Calculated properties

Compound & Space group & System & Method & Remark & Result & expt. \\
\hline
MgSnZn2O4 & Cm & neutral Zn vacancy (site 1 of 2), 32-atom cell, from the pure elements & DFT-HSE06 & doubtful: it includes the strain energy of another functional's geometry & formation energy 1.55 eV & - \\
orthorhombic TiPtGe$_2$ & Pmc2$_1$ & (010) surface plane, thickness t = 6.4 Å & r²SCAN+rVV10 & doubtful: it includes the strain energy of another functional's geometry & surface formation energy 1.65 J m⁻² & - \\
orthorhombic VW$_3$O$_8$ & Immm & - & DFT-r2SCAN & - & magnetic moment 0.07 Bohr magnetons per atom & - \\
tetragonal Y$_2$Sc$_2$Ge$_2$N & I4/mmm & (100) surface plane, thickness t = 8.5 Å & DFT-PBEsol & - & average DOS within approximately ±0.2 eV of the Fermi level 0.663 states/eV per atom & - \\
rhombohedral Mn$_2$Fe$_2$Co & R-3m & (0001) surface plane, thickness t = 9.9 Å & DFT-r2SCAN & - & workfunction 5.32 eV & - \\
orthorhombic BaPtNiAl$_5$ & Imm2 & (100) surface plane, thickness t = 10.3 Å & SevenNet-0 (machine-learned potential) & - & surface formation energy 0.83 J m⁻² & - \\
trigonal Hf$_4$In$_2$BN & P-3m1 & Se replacing B, substituted fraction x = 1/4 & rVV10 & - & average DOS within approximately ±0.4 eV of the Fermi level 0.378 states/eV per atom & - \\
hexagonal URuSb & P-62m & - & DFT-PBEsol & - & cell parameter a 7.271 Å; c-axis lattice parameter 3.933 Å & - \\
hexagonal Sr$_5$As$_3$ & P6$_3$/mcm & Ba replacing Sr (3-fold site), substituted fraction x = 1/20 & v2-sregTM & - & average DOS within approximately ±0.4 eV of the Fermi level 0.268 states/eV per atom & - \\
orthorhombic Co$_5$CuAl$_6$ & Cmmm & - & MS1 & - & average DOS within approximately ±0.4 eV of the Fermi level 0.345 states/eV per atom; electron spin polarization in an energy window around E$_F$ 36.85 %; largest atomic spin magnetic moment 0.881 μB & - \\
hexagonal SrPtZn & P-6m2 & Ni replacing Zn, substituted fraction x = 1/8 & optB88-vdW & - & average DOS within approximately ±0.4 eV of the Fermi level 0.449 states/eV per atom & - \\
TaNbSn2S4Se4 & P-1 & - & HSE12s & - & average DOS within approximately ±0.4 eV of the Fermi level 0.297 states/eV per atom & - \\
tetragonal Ba$_2$CuO$_4$ & I4/mmm & (001) surface plane, thickness t = 6.4 Å & rev-vdW-DF2 & - & average DOS within approximately ±0.2 eV of the Fermi level 0.913 states/eV per atom & - \\
rhombohedral ordered MoSe$_{1.5}$Te$_{0.5}$ & R3m & neutral Se vacancy (site 1 of 3), supercell of 24 atoms & DFT-HSE06 & - & calculated widest DOS gap near the Fermi level E$_F$ 0.428 eV; calculated occupied-unoccupied gap 0.428 eV & MoSe1.5Te0.5 (alloy, P63/mmc): optical gap = 1.42 eV (1 layer, photoluminescence peak) \\
monoclinic RhPoAt & C2/m & ultrathin sheet, thickness 1 layer & TASK & - & calculated E$_g$ (direct) 1.309 eV & - \\
monoclinic AgInGa$_4$Te$_8$ & C2 & - & r²SCAN+D4 & - & calculated widest DOS gap near the Fermi level E$_F$ 0.538 eV; calculated occupied-unoccupied gap 0.538 eV & - \\